rhombohedral CdZnAsI [No. 160] | SevenNet-0 (machine-learned potential) (remark: doubtful: it relaxed to a cell whose proportions differ from the given one's by over 8%) | energy of formation: -0.3 eV per atom
LiTaO3 [R-3c] | MACE-MPA-0 (machine-learned potential) | energy of formation: -2.9 eV per atom [experiment: LiTaO3 (rhombohedral, R3c): formation enthalpy = -1416 kJ/mol (powder, 298 K, oxide melt solution calorimetry with thermochemical cycle)]
tetragonal ordered PbSnSeTe0.5S0.5 [No. 123], 1/1 superlattice | PW91 (remark: doubtful: it includes the strain energy of another functional's geometry) | energy of formation: -0.5 eV per atom
Ba6PNBi2 [P-3m1], 1 + 1 superlattice | PBE+D4 | energy of formation: -0.8 eV per atom
trigonal In2GaP2Sb [No. 156] | GGA-PBE (remark: doubtful: it includes the strain energy of another functional's geometry) | energy of formation: -0.2 eV per atom
orthorhombic In3Ga3P2As2Sb2 [No. 31], 2/2 superlattice | r2SCAN+D3(BJ) (remark: doubtful: it includes the strain energy of another functional's geometry) | energy of formation: -0.3 eV per atom
tetragonal ordered Ta2Mo0.5W0.5Co [No. 123], 1/1 superlattice | LDA (remark: doubtful: it includes the strain energy of another functional's geometry) | energy of formation: -0.1 eV per atom
A15 trimolybdenum silicide [No. 223] | LDA | energy of formation: -0.4 eV per atom [experiment: formation enthalpy = -125.2 kJ/mol (single crystal, 298 K)]
hexagonal Co3Ag [No. 194] | r²SCAN (remark: doubtful: it includes the strain energy of another functional's geometry) | energy of formation: 0.3 eV per atom
tetragonal ordered Zn0.5Cd0.5O [No. 123] | SevenNet-0 (machine-learned potential) | energy of formation: -1.1 eV per atom
Ta3Nb3As2P4 [Pmm2], 2 + 2 superlattice | GGA-PBE | energy of formation: -0.9 eV per atom
tetragonal TiWCo4Al2 [No. 123], 2/2 superlattice | PW91 (remark: doubtful: it includes the strain energy of another functional's geometry) | energy of formation: -0.3 eV per atom
tetragonal TiNbRu4Al2 [No. 123], 2/2 superlattice | r²SCAN (remark: doubtful: it includes the strain energy of another functional's geometry) | energy of formation: -0.7 eV per atom
MoWGe2Si2 [Aem2], 2 + 2 superlattice | GGA-PBEsol | energy of formation: -0.3 eV per atom
tetragonal ordered TiPtGe0.5Si0.5 [No. 115] | GGA-PBE | energy of formation: -0.9 eV per atom
hexagonal BaLaSi4 [No. 191] | r²SCAN (remark: doubtful: it includes the strain energy of another functional's geometry) | energy of formation: -0.5 eV per atom
monoclinic Na6ZnAlSn [No. 8], 1/1 superlattice | GGA-PBEsol (remark: doubtful: it includes the strain energy of another functional's geometry) | energy of formation: 0.0 eV per atom
hexagonal GeSi2C3 [No. 186] | GGA-PBEsol | energy of formation: 0.0 eV per atom
orthorhombic Ni2BC [No. 57], 2/2 superlattice | MACE-MPA-0 (machine-learned potential) | energy of formation: 0.2 eV per atom
monoclinic ordered In0.5Ga0.25Al0.25As [No. 6] | PET-OMat-S (machine-learned potential) | energy of formation: -0.3 eV per atom
orthorhombic CsLaHf2O6 [No. 38] | r²SCAN | energy of formation: -3.5 eV per atom
trigonal Gd2LaYO6 [No. 156], 2/2 superlattice | GGA-PBEsol | energy of formation: -3.6 eV per atom
BiSbSe3, ultrathin sheet | PBE+D4 | energy of formation: -0.3 eV per atom
MnCo2Ni [P3m1] | r²SCAN (remark: doubtful: it includes the strain energy of another functional's geometry) | energy of formation: 0.2 eV per atom
orthorhombic InAlGaN3 [No. 25], 1/1 superlattice | PBEsol+D3(BJ) (remark: doubtful: it includes the strain energy of another functional's geometry) | energy of formation: -0.7 eV per atom
trigonal HfMoCN [No. 164], 4/4 superlattice | PET-OMAD-S (machine-learned potential) | energy of formation: -0.6 eV per atom
orthorhombic Ca2PbSn5 [No. 47] | GGA-PBEsol | energy of formation: -0.4 eV per atom
TaMoW6 [R-3m], 1 + 1 superlattice | r²SCAN | energy of formation: -0.1 eV per atom
NiCoSi [Pnma] | GGA-PBEsol | energy of formation: -0.6 eV per atom
tetragonal InB2P2As [No. 119] | GGA-PBEsol | energy of formation: 0.0 eV per atom
trigonal ordered CdS0.5Te0.5 [No. 156] | GGA-PBEsol | energy of formation: -0.4 eV per atom
tetragonal Al3PAs2 [No. 119] | GGA-PBE | energy of formation: -0.5 eV per atom